Simulation summary

We ran r2SCAN+D3(BJ)+SOC on Ti₂Ba₃O₇ [Fmm2] (uniaxially strained by -0.75% along [010]) and found that its volume is 14.2 Å³ per atom. We ran LDA on AlGa₂AsSb₂ [I4̄m2] (uniaxially strained by -2% along [110]) and found that its volume is 20.8 Å³ per atom. We ran HSE on Ga₂Cu₄Pt₅Ni [C2/m] and found that its volume is 13.5 Å³ per atom. When AgYAs [P6̄m2] is calculated with LDA, the volume is 20.2 Å³ per atom. When SnGeO₄ [Pmmm] (uniaxially strained by +3% along [100]) is calculated with rigid-ion Morse (force field), the volume is 10.8 Å³ per atom. We ran PET-MAD-S 1.6 (machine-learned potential) on NbHfCS [P6̄m2] and found that its volume is 14.4 Å³ per atom. When Au3O2 [R-3m] is calculated with AM05, the volume is 16.0 Å³ per atom. When InBN₂ [P4̄m2] (at 1.5 gigapascals) is calculated with GGA-PBEsol, the volume is 9.9 Å³ per atom. We ran WC on Bi₂PdCaO₆ [R3] and found that its volume is 13.9 Å³ per atom. We ran AM05 on Au₂MgSr [P4/mmm] and found that its volume is 22.3 Å³ per atom. We ran LDA on rock-salt SrO [Fm3̄m] (uniaxially strained by +0.75% along [001]) and found that its volume is 16.3 Å³ per atom. Experimentally, unstrained SrO (Fm-3m) has a volume of 14.99 Å³/atom (diffraction). When AuAg4 [I4/m] (at 10 GPa) is calculated with r²SCAN, the volume is 16.1 Å³ per atom. We ran MACE-MPA-0 (machine-learned potential) on GaAl3P2Bi2 [R3m] (+0.75% biaxial strain in the (0001) plane) and found that its volume is 26.5 Å³ per atom. When Ga₃BP₄ [R3m] (uniaxially strained by -2% along [0001]) is calculated with r²SCAN, the volume is 17.9 Å³ per atom. When In2Ga3As3Sb2 [R3m] is calculated with r²SCAN, the volume is 27.5 Å³ per atom. When TlCs₃F₄ [R3m] (biaxially strained by +1% in the (0001) plane) is calculated with optB88-vdW, the volume is 25.2 Å³ per atom. When Rh7Ga [Fm-3m] (+0.8% uniaxial strain along [001]) is calculated with r2SCAN+rVV10+SOC, the volume is 13.6 Å³ per atom. We ran MACE-MPA-0 (machine-learned potential) on SrH₂CdO₂Cl₂ [P3m1] and found that its volume is 18.0 Å³ per atom. We ran PET-OMat-S (machine-learned potential) on Cd₆S₃Se₂Te [R3m] and found that its volume is 29.0 Å³ per atom. When GaInAg₂SSe₃ [P1] is calculated with r2SCAN+D3(BJ)-ATM+SOC, the volume is 25.1 Å³ per atom. We ran r²SCAN on ZnIn4Sb4S [R3m] and found that its volume is 32.4 Å³ per atom. We ran MACE-MPA-0 (machine-learned potential) on KGeO₆I [P312] (uniaxially strained by -1.2% along [11̄00]) and found that its volume is 15.6 Å³ per atom. We ran rVV10 on TiHf₂Se₃Te₃ [P3m1] (at 1.5 gigapascals) and found that its volume is 26.4 Å³ per atom. When MgZn2S3 [I-4m2] (at 3 GPa) is calculated with r²SCAN, the volume is 19.8 Å³ per atom. When Ce₂N₂Se [P3̄m1] (biaxially strained by -3% in the (0001) plane) is calculated with PBEsol+SOC, the volume is 17.4 Å³ per atom. When Ba2LuTaO6 [Fm-3m] is calculated with PET-MAD-S 1.6 (machine-learned potential), the volume is 14.7 Å³ per atom. We ran optPBE-vdW on In₂Ga₃As₄Sb [Cm] and found that its volume is 27.6 Å³ per atom. We ran PBEsol+D3(BJ) on SnGaAlMgAs₄ [I4̄] (at 4 gigapascals) and found that its volume is 23.1 Å³ per atom. When MoTa₈W₃ [Immm] is calculated with N12, the volume is 16.9 Å³ per atom. When Ga₃AlN₂As₂ [P3m1] is calculated with r2SCAN-L, the volume is 16.9 Å³ per atom. We ran GAM on Ru₅TaSi₄ [P4/mmm] (biaxially strained by +0.75% in the (110) plane) and found that its volume is 12.9 Å³ per atom. When In2Y6Ga3Si [I4mm] is calculated with GGA-PBEsol, the volume is 22.9 Å³ per atom.